DFT results

Calculations on AuRu₅ (space group P4/mmm, #123) with PET-OMat-S (machine-learned potential) yield a mean atomic volume of 14 Å^3/atom.

Calculations on PtNi2Ga (space group I-4m2) with DFT (r2SCAN) yield a mean atomic volume of 12 Å^3/atom.

With PET-OMat-S (machine-learned potential), we obtain for CuMnCe₂Si₄ (space group Amm2, #38) a mean atomic volume of 18 Å^3/atom.

Calculations on Sc₂TeN (space group P4/mmm, #123) with DFT-PBEsol yield a mean atomic volume of 18 Å^3/atom.

With HSE12, we obtain for In₈La₂SrBa₅ (space group I4/mmm, #139) a mean atomic volume of 36 Å^3/atom.

With MACE-MPA-0 (machine-learned potential), we obtain for PtNiW₂ (space group Cmcm, #63) a mean atomic volume of 15 Å^3/atom.

Calculations on Al₂GaBN₄ (space group P2/m, #10) with MS0 yield a mean atomic volume of 8 Å^3/atom.

With OFR2, we obtain for UNaO₄ (space group R-3m, #166) ((0001) biaxial strain, ε = +1.2%) a mean atomic volume of 13 Å^3/atom. In the lab, unstrained UNaO4 (R-3m) shows a volume of 13.28 Å³/atom (diffraction).

Calculations on Ag₂SrGeS₃Se (space group P2₁, #4) with hybrid DFT (HSE06) yield a mean atomic volume of 24 Å^3/atom.

With DFT (r2SCAN), we obtain for Zn₂CuMgO₄ (space group I-42m, #121) a mean atomic volume of 12 Å^3/atom.

With SevenNet-0 (machine-learned potential), we obtain for BaLaO6I (space group P312) a mean atomic volume of 18 Å^3/atom.

Calculations on Pb₂GeBeTe₄ (space group Cmmm, #65) with DFT (r2SCAN) yield a mean atomic volume of 31 Å^3/atom.

Calculations on Hg₂ZrSb (space group I-4m2, #119) ((001) biaxial strain, ε = -1.6%) with DFT (LDA) yield a mean atomic volume of 21 Å^3/atom.

With PET-OMat-S+D3(BJ) (machine-learned potential), we obtain for Ga₅In₃Se₅S₃ (space group P3m1, #156) a mean atomic volume of 25 Å^3/atom.

Calculations on Al₂GaScN₄ (space group Pm, #6) (ordered Pm structure with 62% unlike-atom pairs) with SevenNet-l3i5 (machine-learned potential) yield a mean atomic volume of 12 Å^3/atom.

Calculations on Pd4Ni (space group I4/mmm) with DFT-PBEsol yield a mean atomic volume of 14 Å^3/atom.

With hybrid DFT (HSE06), we obtain for EuNiGa6 (space group P4/mmm) a mean atomic volume of 18 Å^3/atom.

With SevenNet-0 (machine-learned potential), we obtain for Al₂PSb (space group Ama2, #40) a mean atomic volume of 25 Å^3/atom.

With MACE-MPA-0 (machine-learned potential), we obtain for delafossite PdCoO2 (space group R-3m) a mean atomic volume of 11 Å^3/atom.

With DFT (r2SCAN), we obtain for MnNi₃Y₂Ge₄ (space group P-4m2, #115) (remark: doubtful) a mean atomic volume of 16 Å^3/atom.

Calculations on ZrSeTe (space group P6₃mc, #186) with rev-vdW-DF2 yield a mean atomic volume of 28 Å^3/atom.

Calculations on Rh7Ag (space group Fm-3m) (-2.4% biaxial strain in the (001) plane) with HSEsol yield a mean atomic volume of 13 Å^3/atom.

Calculations on cubic NbBaO₃ with LAK yield a mean atomic volume of 15 Å^3/atom. Experimentally, it has a volume of 13.18 Å³/atom (diffraction).

Calculations on TaZrSTe₃ (space group P3m1, #156) ((0001) biaxial strain, ε = +3%) with HSE06+D3(BJ) yield a mean atomic volume of 25 Å^3/atom.